Simulation summary

tetragonal UAs2 (space group P4/nmm) by DFT (PBEsol) -> cell parameter a 3.910 angstrom, c-axis lattice parameter 7.910 angstrom; vs observed: a = 3.954, c = 8.116 Å (Cu2Sb type (C38), X-ray powder diffraction)
monoclinic Ga4SnS7 (space group Pc) by HSE06+D3 -> theoretical VBM–CBM gap 3.39 eV; vs observed: band gap 3.1 eV (monoclinic)
hexagonal In2BP3O12 (space group P63/m) by revPBE -> ΔE_f -1.95 eV per atom
tetragonal Bi2O2Se (space group I4/mmm) by BEEF-vdW -> mean atomic volume 19.6 A^3/atom; vs observed: volume 18.49 Å³/atom (diffraction)